DFT results

Formula & Symmetry & Case & Theory & Remark & Result & observed \\
\hline
ordered Au$_3$Sn$_{0.5}$Ge$_{0.5}$ & Pmm2 & -2.4% equibiaxial strain in (001) & GGA-PBEsol & - & electronic density of states near the Fermi level (within about 0.2 eV) 0.301 states/eV per atom; average of the two in-plane principal stresses (tension taken as positive) -2.434 GPa & - \\
ordered In$_{0.4}$Al$_{0.6}$P$_{0.4}$As$_{0.6}$ & R3m & P = 2 GPa & HSE06+D3(BJ) & - & calculated E$_{gap}$ 1.52 eV & - \\
NbTaS$_5$ & Amm2 & P = 6 GPa & GGA-PBE & - & average volume per atom 23.0 Å3/atom & - \\
NbVS$_4$ & Cmmm & - & GGA-PBEsol & - & electronic density of states near the Fermi level (within about 0.2 eV) 0.650 states/eV per atom & - \\
rock-salt strontium monoselenide & Fm-3m & - & r²SCAN & without LO-TO splitting & ω$_{max}$(Γ) 136 1/cm & zone-centre TO phonon = 141 cm⁻¹ \\
ordered Mg$_{0.25}$Zn$_{0.75}$O & P3m1 & +1% equibiaxial strain in (11-20) & GGA-PBEsol & - & hole effective mass (harmonic mean over directions) 0.611 m_e; strain-induced change in total energy 1.245 meV atom⁻¹; average of the two in-plane principal stresses (tension taken as positive) 1.846 GPa & - \\
CsBiMo2O8 & P-3m1 & - & WC & - & average electron effective mass 1.52 m_e & - \\
Rb$_3$SbSe$_4$ & I-42m & - & PET-OMat-S (machine-learned potential) & - & C44 2.18 GPa; ν (Hill average) 0.420; polycrystalline P-wave velocity 2.220 km s⁻¹; polycrystalline shear wave velocity 0.822 km s⁻¹; Debye temperature Θ$_D$ from the average sound velocity 76.06 K & - \\
AuPtFe$_6$ & P4/mmm & uniaxially strained by +0.75% along [110] & GGA-PBEsol & - & ⟨ε$_⊥$⟩ -0.260 % & - \\
tetragonal PbTiO3 & P4mm & - & GGA-PBE & doubtful & average electron effective mass 1.06 m_e & - \\
MnTe & P63/mmc & +1% biaxial strain in the (0001) plane & r²SCAN & - & largest on-site spin moment 4.123 μB & MnTe (P63/mmc): ordered moment = 4.62 μB (for Mn, at 2 K, by neutron diffraction, on a single crystal) \\
PdCoFe$_2$ & P4/mmm & - & r²SCAN & - & total magnetic moment per atom 2.08 μ_B/atom & - \\
ordered Sn$_{0.2}$Ge$_{0.2}$Si$_{0.6}$ & R3m & - & GGA-PBE & - & enthalpy of formation 0.12 eV per atom & - \\
SnGaCu$_6$ & Pmm2 & - & GGA-PBEsol & - & enthalpy of formation -0.06 eV per atom & - \\
MgCa$_2$H$_4$P$_2$O$_{10}$ & P-1 & under biaxial strain of +2% in the (001) plane, other dimensions fixed & PBE0@PBE & - & calculated smallest valence-to-conduction band gap at the same k-point 8.169 eV & - \\
AlSbO3 & Pm-3m & - & MACE-MPA-0 (machine-learned potential) & - & enthalpy of formation -1.98 eV per atom & - \\
Cu3AsP2Cl2 & Fmm2 & at 4.5 GPa & PBE+U & - & electronic density of states near the Fermi level (within about 0.2 eV) 0.274 states/eV per atom & - \\
TlAlZr2O6 & Amm2 & - & GGA-PBEsol & - & unit-cell edge length a 7.329 angstrom; length of lattice vector b 5.723 angstrom; unit-cell parameter c 8.469 angstrom; mass per unit volume 4.767 g/cm³; mean nearest-neighbor separation 1.968 angstrom & - \\
hexagonal diamond elemental silicon & - & -0.75% equibiaxial strain in (0001) & r²SCAN & without LO-TO splitting & ω$_{max}$(Γ) 521 1/cm & unstrained Si (4-layer polytype, P63/mmc): highest zone-centre phonon = 516 cm⁻¹ (powder, Raman at room temperature) \\
SnCoBaS$_4$ & I-4 & in the unit cell of BaCoSnSe$_4$ & GGA-PBE & - & mean nearest-neighbor separation 2.468 angstrom; mean S-site bond distance (CN = 2) 2.381 angstrom & - \\
WTaTiN$_3$ & Pm & - & GGA-PBEsol & - & enthalpy of formation -1.28 eV per atom & - \\
Sc2InAlN4 & P2/m & -3% biaxial strain in the (010) plane, other dimensions held & GGA-PBE & - & mean nearest-neighbor separation 2.130 angstrom; shortest N nearest-neighbour distance 2.068 angstrom; first-shell N bond distance (max.) 2.260 angstrom & - \\
Al$_3$TiCo$_4$ & Im-3m & in the unit cell of Co$_4$Al$_3$Fe & GGA-PBE & - & mean nearest-neighbor separation 2.472 angstrom; mean Ti-site bond distance (CN = 8) 2.472 angstrom & - \\
Hf6CN5 & C2/m & -0.8% uniaxial strain along [100] & GGA-PBEsol & - & electronic density of states near the Fermi level (within about 0.4 eV) 0.255 states/eV per atom & - \\